Sc2CrAuC (P4/mmm), at 4 GPa
functional: HSE06 hybrid DFT
volume: 16 Å³ per atom

Al5 Co1 Rh4 (P4/m)
functional: LAK
remark: doubtful: it includes the strain energy of another functional's geometry
formation energy: -1.0 eV per atom

Bi2 K1 Mg2 Rb1 (P4mm)
functional: WC
calculated band gap: 0.4 eV

Ag1 Al1 Ni1 (Cmcm)
functional: optB88-vdW
remark: doubtful: it relaxed to a cell whose proportions differ from the given one's by over 8%
volume: 15 Å³ per atom

Ge1 Ir1 Sr2 (Amm2)
functional: PET-OMAD-S (machine-learned potential)
lowest optical phonon at the zone centre (negative if imaginary): 66.43 cm⁻¹

ordered Cd$_{0.25}$Zn$_{0.75}$O (P$\bar{4}$m2)
functional: SCAN
remark: doubtful: it includes the strain energy of another functional's geometry
formation energy: -1.5 eV per atom

ordered PtSe$_{0.5}$S$_{0.5}$ (Fmmm), -0.75% uniaxial strain along [100]
functional: DFT-LDA
energy relative to the unstrained cell: 0.524 meV/atom
uniaxial stress, positive in tension: -0.995 GPa

chalcopyrite-type CuPN$_2$, +0.75% uniaxial strain along [110]
functional: r2SCAN meta-GGA
remark: without LO-TO splitting
highest zone-center phonon frequency: 1026 cm⁻¹

Al6 C6 Ca2 Mg1 (P$\bar{3}$1m)
functional: DFT (PBEsol)
shear modulus (Hill average): 106.8 GPa
Young's modulus (Hill average): 252.2 GPa
highest zone-centre vibration of the computed cell: 697.0 cm⁻¹
energy of mixing from MgAl2C2 and CaAl2C2 in the P-3m1 structure: 12.74 meV/atom
Poisson's ratio (Hill average): 0.181
longitudinal speed of sound in a polycrystal: 9.539 km/s

Al1 B1 O4 Zn1 (I$\bar{4}$)
functional: HSE06 hybrid DFT
volume: 10 Å³ per atom

Sn1 Sr2 (Fm$\bar{3}$m)
functional: r2SCAN meta-GGA
volume: 43 Å³ per atom
expt.: Sn1 Sr2 (Pnma): volume = 37.94 Å³/atom (diffraction)

S3 W1 (Im$\bar{3}$)
functional: r2SCAN meta-GGA
remark: without LO-TO splitting
highest zone-center phonon frequency: 464 cm⁻¹

Li3TaTe4 (P-43m)
functional: PBEsol+SOC
remark: doubtful
hole mass (harmonic mean over directions): 1.195 m_e

Ba2 Mn2 O8 Sr1 (R$\bar{3}$m), -0.75% biaxial strain in the (0001) plane
functional: DFT (PBEsol)
largest spin moment on one atom: 1.436 μB
energy relative to the unstrained cell: 0.675 meV/atom
mean in-plane stress, positive in tension: -0.993 GPa

Cl1 Cs1 F6 (R$\bar{3}$)
functional: PET-MAD-S 1.6 (machine-learned potential)
formation energy: -1.3 eV per atom

Cl4 In2 Se1 (I4/mmm)
functional: DFT (PBEsol)
elastic Debye temperature: 140.0 K

ZrTe2S6 (C2/m), -1% biaxial strain in the (001) plane
functional: HSE06+D3(BJ)
calculated band gap: 1.2 eV

Ag1 Cu1 La2 Mg2 P4 (Cm)
functional: DFT (PBEsol)
remark: without LO-TO splitting
highest zone-center phonon frequency: 352 cm⁻¹

hexagonal close-packed Lu, +3% biaxial strain in the (11-20) plane
functional: r2SCAN meta-GGA
lattice constant a: 3.570 Å
lattice constant c: 5.614 Å
density: 9.602 g/cm³
mean distance to the nearest neighbour: 3.448 Å
shortest distance from Lu to its first shell of neighbours: 3.448 Å
longest distance from Lu to its first shell of neighbours: 3.570 Å
expt.: unstrained Lu (A3 (hP2), P63/mmc): a = 3.504, c = 5.55 Å (293 K); unstrained Lu (α, hcp, P63/mmc): density = 9.84 g/cm³ (293 K)

ordered Rb$_2$S$_{0.5}$Te$_{0.5}$ (R$\bar{3}$m)
functional: HSE06 hybrid DFT
remark: doubtful
hole mass (harmonic mean over directions): 2.547 m_e

Cl6 K1 Na1 Zr1 (I$\bar{4}$)
functional: r2SCAN meta-GGA
volume: 27 Å³ per atom

Bi1 La1 Na2 S4 (P2/m)
functional: r2SCAN meta-GGA
hole mass (harmonic mean over directions): 0.585 m_e

As1 Ga3 P2 (I$\bar{4}$m2)
functional: PET-OMat-S (machine-learned potential)
remark: without LO-TO splitting
highest zone-center phonon frequency: 352 cm⁻¹

t-ZrO$_2$, +1% uniaxial strain along [100]
functional: LAK
volume: 12 Å³ per atom
expt.: unstrained ZrO2 (P42/nmc): volume = 11.13 Å³/atom (diffraction)